compound	symmetry	system	experimental value	theory	remark	result
tetragonal Ni2TlSe2	I4/mmm, #139	-	-	PBEsol	-	c-axis resistivity–mean free path product 18.62 10⁻¹⁶ Ω m²
rhombohedral ZnSnN2	R3m, #160	-	-	PBE	-	volume per atom 14.1 A^3/atom
BaSrTi2O6	P4mm	-0.8% biaxial strain in the (001) plane	-	PET-MAD-S 1.6+D3(BJ) (machine-learned potential)	-	total energy per atom referenced to zero strain 1.689 meV atom⁻¹; half-trace of the in-plane stress tensor (compression negative) -2.802 GPa
orthorhombic Ba2SiO4	Pnma, #62	+1.5% biaxial strain parallel to (010)	-	PBEsol	-	theoretical lowest direct band-gap energy E_dir 4.788 eV
Sn3Ge3Si2	P3m1	+1% biaxial strain in the (11-20) plane, other dimensions held	-	PBEsol	-	DOS within ~0.2 eV of EF 0.077 states/eV per atom; total energy per atom referenced to zero strain 2.149 meV atom⁻¹; half-trace of the in-plane stress tensor (compression negative) 1.406 GPa
tetragonal HfMo3N4	P4/mmm, #123	-	-	LDA	-	DOS within ~0.2 eV of EF 0.636 states/eV per atom
trigonal ordered HfS1.5Se0.5	P3m1, #156	-	-	PBEsol	doubtful	DOS within ~0.2 eV of EF 0.141 states/eV per atom
hexagonal Pd2BiAs	P-6m2, #187	-	-	PET-OMAD-S (machine-learned potential)	-	volume per atom 19.6 A^3/atom
cubic PtSiC	F-43m, #216	-	-	LDA	-	DOS within ~0.2 eV of EF 0.433 states/eV per atom; ⟨vF⟩ 5.547 10⁵ m/s
ZrSnS4	-	two-dimensional structure	-	LDA	-	electron affinity (EA) 6.63 eV
clinoenstatite (MgSiO3)	P21/c, #14	-1.6% biaxial strain parallel to (010)	-	r2SCAN	-	conduction-band effective mass 0.44 m₀
monoclinic Si6C5Ge	Cm, #8	-	-	PBE	-	volume per atom 11.9 A^3/atom
cubic GeTe	Fm-3m	-	GeTe (R3m): formation enthalpy = -33.5 kJ/mol	PBEsol	-	heat of formation -0.09 eV per atom
trigonal ordered ReS1.5Se0.5	P3m1, #156	-	-	PBE+D3(BJ)	-	ρ 8.712 g/cm³; average nearest-neighbor distance ⟨dNN⟩ 2.415 Å; cell parameter a 3.145 Å; cell length c 12.19 Å; average Re-site bond length (6 nearest neighbors) 2.436 Å
rhombohedral IrNi3Sn4	R3m, #160	-	-	PBE	-	volume per atom 17.5 A^3/atom
trigonal ordered Si0.3125Ge0.6875	P3m1, #156	-	-	r2SCAN	-	heat of formation 0.03 eV per atom
cubic ZrPdSn	F-43m, #216	-1.5% biaxial strain parallel to (111)	-	MACE-MPA-0 (machine-learned potential)	-	lowest Γ-point phonon frequency excluding acoustic modes (imaginary reported as negative) 170.5 cm⁻¹
rhombohedral ZrMoN2	R-3m, #166	+4.5% strain applied along the [1-100] axis	-	LDA (VWN)	-	theoretical band gap 0.00 eV
C16 Zr2Ni	I4/mcm	-1.6% biaxial strain in the (001) plane	unstrained Zr2Ni (I4/mcm): band gap = 0 eV (a metal, no gap)	WC	-	theoretical band gap 0.00 eV
rhombohedral MgSiPAs	R3m, #160	+3% (0001) biaxial strain, out-of-plane dimension fixed	-	PBEsol	doubtful	total energy per atom referenced to zero strain 13.78 meV atom⁻¹
orthorhombic ZrTaSi4	F222, #22	+3% [001] uniaxial strain, lateral dimensions fixed	-	PBE	-	DOS within ~0.2 eV of EF 0.253 states/eV per atom; total energy per atom referenced to zero strain 15.55 meV atom⁻¹; uniaxial stress σ (positive in tension) 10.12 GPa
tetragonal ordered Al0.2Sc0.8N	I4/m, #87	+1.5% strain applied along the [001] axis	-	PET-MAD-S 1.6 (machine-learned potential)	-	total energy per atom referenced to zero strain 2.418 meV atom⁻¹; uniaxial stress σ (positive in tension) 4.793 GPa
LaPt	Cmcm	on the lattice of ZrPt	-	r2SCAN+rVV10	-	DOS within ~0.2 eV of EF 0.533 states/eV per atom; ⟨vF⟩ 6.624 10⁵ m/s
orthorhombic RbYOSe	Pmm2, #25	-	-	PBE	-	theoretical lowest direct band-gap energy E_dir 0.866 eV